LDA gives Fe3Mn (R-3m, no. 166) a net magnetization of 1.75 μB per atom.
PBEsol predicts that the (001) CrB-type scandium monosilicide surface (9.1-Å-thick slab) has a surface formation energy of 1.60 J/m2.
PBE predicts that a neutral Mg interstitial in MgZn2S2Se (P3m1) (24-atom cell) has a calculated widest band gap in the vicinity of the Fermi level of 0.734 eV and a calculated HOMO-LUMO energy gap ΔE_HL of 0.290 eV.
r2SCAN predicts that IrCo3Ti4Sb4 (P-43m, no. 215) has a volume of 17.4 Å3/atom.
MACE-MPA-0 (machine-learned potential) gives a neutral native S interstitial in Mn2SSe (R-3m, no. 166) (28 atoms per supercell, pure elements as reference) an E_f of 1.33 eV.
SCAN gives a neutral B vacancy in AlB2-type hafnium diboride (P6/mmm, no. 191) (24-atom simulation cell, B-rich chemical potentials) (remark: doubtful: it includes the strain energy of another functional's geometry) an E_f of 3.83 eV.
rev-vdW-DF2 gives a sheet of 3R-MoSe2 (R3m) (4 layers) a calculated VBM–CBM gap of 0.91 eV. Experiment gives MoSe2 (3-layer polytype, R3m) an optical gap of 1.4 eV (nanostructure, 2 layers, 4 K, photoluminescence).
r2SCAN gives the (110) Co3La2 surface (Cmce, no. 64) (4.3-Å-thick slab) a vacuum work function of 2.20 eV.